DFT results

r²SCAN gives ordered Mg$_{0.75}$Hg$_{0.25}$O (P3m1) an electron effective mass m* of 0.32 mₑ. GGA-PBEsol predicts that LaZn$_{2}$AlGe (Imm2) has a formation enthalpy of -0.49 eV atom⁻¹. vdW-DF3-opt2 predicts that CsZnAs (P$\bar{6}$m2) has a volume of 29.9 Å^3/atom. BEEF-vdW gives A15 W (remark: without LO-TO splitting) a maximum zone-center phonon frequency (no LO-TO splitting) of 247 1/cm. GGA-PBEsol predicts that Rb$_{2}$Ba$_{2}$BiSb (P$\bar{4}$m2) has a lowest Γ-point phonon frequency excluding acoustic modes (imaginary reported as negative) of 24.62 1/cm. r²SCAN predicts that HfNbGe$_{2}$ (R$\bar{3}$m) has a volume of 18.9 Å^3/atom. r²SCAN gives Ag$_{2}$AsS$_{3}$ (Imm2) a formation enthalpy of -0.13 eV atom⁻¹. In experiments on unstrained SiC (3C (zinc blende), F-43m), the highest zone-centre phonon is 797.5 cm⁻¹ (292 K, FTIR reflectance). r2SCAN+D4 predicts that zinc blende SiC (strained +2.25% in shear between [110] and [001]) (remark: without LO-TO splitting) has a maximum zone-center phonon frequency (no LO-TO splitting) of 817 1/cm.